Simulation summary

compound & space group & experiment & theory & remark & ΔE_f [eV/atom] \\
\hline
PbZn2SeTe2 & Cm & - & r2SCAN & - & -0.5 \\
ZrCuPdAu & Pmmm & - & PBEsol & - & -0.3 \\
Li2YSbTe2Se2 & P2/m & - & PBEsol & - & -1.0 \\
Cu3Si & P4/mmm & Cu3Si (phase not stated): formation enthalpy = -13.6 kJ/mol & PBEsol & - & 0.0 \\
orthorhombic CaZrO3 & - & formation enthalpy = -1776 kJ/mol (powder, 298.15 K, hydrofluoric acid solution calorimetry) & optB88-vdW & doubtful: it includes the strain energy of another functional's geometry & -3.8 \\
Cu3Zr2TiN6 & C2/m & - & MACE-MPA-0 (machine-learned potential) & - & -0.6 \\
Zr2Ta3Al & Cmmm & - & PET-MAD-S 1.6 (machine-learned potential) & - & 0.0 \\
ScGaAlN3 & P6_3mc & - & PBEsol & - & -1.2 \\
ordered In0.25Ga0.25Al0.5P0.5Sb0.5 & P2 & - & PET-MAD-S 1.6 (machine-learned potential) & - & -0.3 \\
Rb4Br3I & Cmmm & - & BEEF-vdW & - & -1.9 \\
WRh2 & Immm & - & HSE06 & - & -0.2 \\
K5AuO2Te & P4/mmm & - & MACE-MPA-0+D3(BJ) (machine-learned potential) & - & -1.2 \\
Ti2Ge & P4/nmm & - & LDA & - & -0.7 \\
Ta5Pt2 & I4/mmm & - & PBEsol & - & -0.4 \\
ordered Sn0.75Si0.25O2 & Immm & - & r²SCAN+rVV10 & - & -2.1 \\
W3Co & Pm-3n & - & MS1 & - & 0.1 \\
LaNiAs & I4_1md & - & PBEsol & - & -1.1 \\
ordered PdGe0.5Si0.5 & P4mm & - & mBEEF & - & -0.5 \\
HfRu2P2 & I4/mmm & - & r²SCAN+rVV10 & doubtful: it includes the strain energy of another functional's geometry & -0.8 \\
Sc5RuAl4 & P4/mmm & - & r²SCAN+D3(BJ) & - & -0.6 \\
CsCa4P2As & P4/mmm & - & PET-MAD-S 1.6 (machine-learned potential) & - & -1.1 \\
SrLaAg2Pb2 & P-3m1 & - & r2SCAN & - & -0.5 \\
ordered MoAs0.4P0.6 & P-6m2 & - & HSE06 & - & -0.6 \\
ordered La2PtSi0.5Ge2.5 & Fmm2 & - & HSE06 & - & -1.1 \\